Compound & Space group & Case & Functional & Remark & Energy of formation [eV per atom] & observed \\
\hline
monoclinic molybdenum ditelluride & - & - & SevenNet-0 (machine-learned potential) & doubtful: it includes the strain energy of another functional's geometry & -0.3 & formation enthalpy -0.2902 eV/atom (powder, 298.15 K, quoted from O'Hare and Hope) \\
Mg2Y4Ge3Sb & Amm2 & - & DFT (PBEsol) & - & -0.8 & - \\
SnNbS4 & C2/m, #12 & sheet, 1 layer & DFT (LDA) & doubtful: it includes the strain energy of another functional's geometry & -0.7 & - \\
LaSiGeNbO8 & I-4m2, #119 & - & SevenNet-0 (machine-learned potential) & - & -2.5 & - \\
Se7S & I4/mmm, #139 & - & PET-OMat-S (machine-learned potential) & - & 0.2 & - \\
Sn2K2O3 & R-3m, #166 & - & DFT (PBE) & doubtful: it includes the strain energy of another functional's geometry & -1.4 & - \\
LiSbSe2 & I41/amd, #141 & - & LAK & doubtful: it includes the strain energy of another functional's geometry & -0.6 & - \\
SnSi2 & I41/amd, #141 & - & DFT (PBE) & doubtful: it includes the strain energy of another functional's geometry & 0.2 & - \\
ordered W0.5Mo0.5STe & Cm, #8 & - & DFT (LDA) & doubtful: it includes the strain energy of another functional's geometry & -0.6 & - \\
NaSbSeTe & Pmn21, #31 & sheet, 1 layer & DFT (LDA) & - & -0.5 & - \\
WTaSe4 & Pmmn, #59 & - & DFT (LDA) & doubtful: it includes the strain energy of another functional's geometry & -0.7 & - \\
PbSr3Li4N4 & I-42m, #121 & - & DFT (PBE) & - & -0.3 & - \\
L12 Pd3Au & Pm-3m, #221 & - & DFT (PBE) & doubtful: it includes the strain energy of another functional's geometry & 0.0 & - \\
ordered Sn0.5Si0.5Ge2Pb & I-4, #82 & - & DFT (PBEsol) & - & 0.2 & - \\
Ta3ZrSi2Ge2 & Fmmm, #69 & - & DFT (r2SCAN) & doubtful: it includes the strain energy of another functional's geometry & -0.2 & - \\
PdSeS & P21/c, #14 & - & DFT (PBEsol) & - & -0.3 & - \\
rock salt barium sulfide & - & - & MACE-MPA-0 (machine-learned potential) & - & -2.1 & formation enthalpy -110 kcal/mol (298 K) \\
SnHfS2Se2 & Pm, #6 & - & PET-MAD-S 1.6 (machine-learned potential) & doubtful: it includes the strain energy of another functional's geometry & -1.0 & - \\
1T-niobium diselenide & - & - & DFT (PBE) & doubtful: it includes the strain energy of another functional's geometry & -0.8 & - \\
SnMn3 & P63/mmc, #194 & - & MACE-MPA-0 (machine-learned potential) & - & 0.1 & - \\
Cu2TiMg & P4/mmm, #123 & - & PW91 & doubtful: it includes the strain energy of another functional's geometry & -0.1 & - \\
Si4Sn3Ge & Pm-3m & - & PET-OMAD-S (machine-learned potential) & - & 0.3 & - \\
Al5Co2 & C2/m, #12 & - & AM05 & doubtful: it includes the strain energy of another functional's geometry & -0.3 & Al5Co2 (ε, P63/mmc): formation enthalpy -294 kJ/mol, or -0.435 eV/atom \\
ScSnSbTe4 & - & sheet & optB88-vdW & - & -0.6 & - \\